Computed values

[SevenNet-l3i5 (machine-learned potential)] beta-BeO, +0.75% shear deformation between [100] and [001]: total energy per atom referenced to zero strain = 0.163 meV atom⁻¹, σ_shear = 0.951 GPa
[HSE06@PBE] BN [Fmm2, no. 42], pressurized to 2 GPa: calculated minimum vertical band gap = 5.913 eV [observed: BN (hexagonal (layered), P63/mmc): smallest direct gap = 6.42 eV (film, 300 K, photocurrent excitation spectroscopy)]
[DFT (PBE)] rock salt LaS [Fm-3m, no. 225]: V/N = 25.6 Å^3/atom [observed: volume = 24.24 Å³/atom (diffraction)]
[DFT (LDA)] B20 PtAl, pressurized to 5 GPa: near-Fermi-level density of states (DOS, window half-width ≈ 0.2 eV) = 0.197 states/eV per atom
[DFT (LDA)] LaYSn6 [Fm-3m]: bulk elastic modulus = 70 GPa
[DFT (PBEsol)] InAl2As3 [P3m1], on the lattice of InAl2Sb3: calculated energy band gap = 0.00 eV
[DFT (PBE)] MAX-phase Ti2AlN, under biaxial strain of +2.4% in the (0001) plane, other dimensions fixed: near-Fermi-level density of states (DOS, window half-width ≈ 0.2 eV) = 0.494 states/eV per atom
[PET-MAD-S 1.6 (machine-learned potential)] Ti2MoCN2 [I4/mmm, no. 139]: shear modulus (VRH average) = 117.9 GPa, VRH-averaged elastic modulus E = 309.1 GPa, elastic stiffness c11 = 459.5 GPa, elastic stiffness c12 = 282.4 GPa, elastic stiffness c13 = 112.0 GPa, elastic stiffness c33 = 535.7 GPa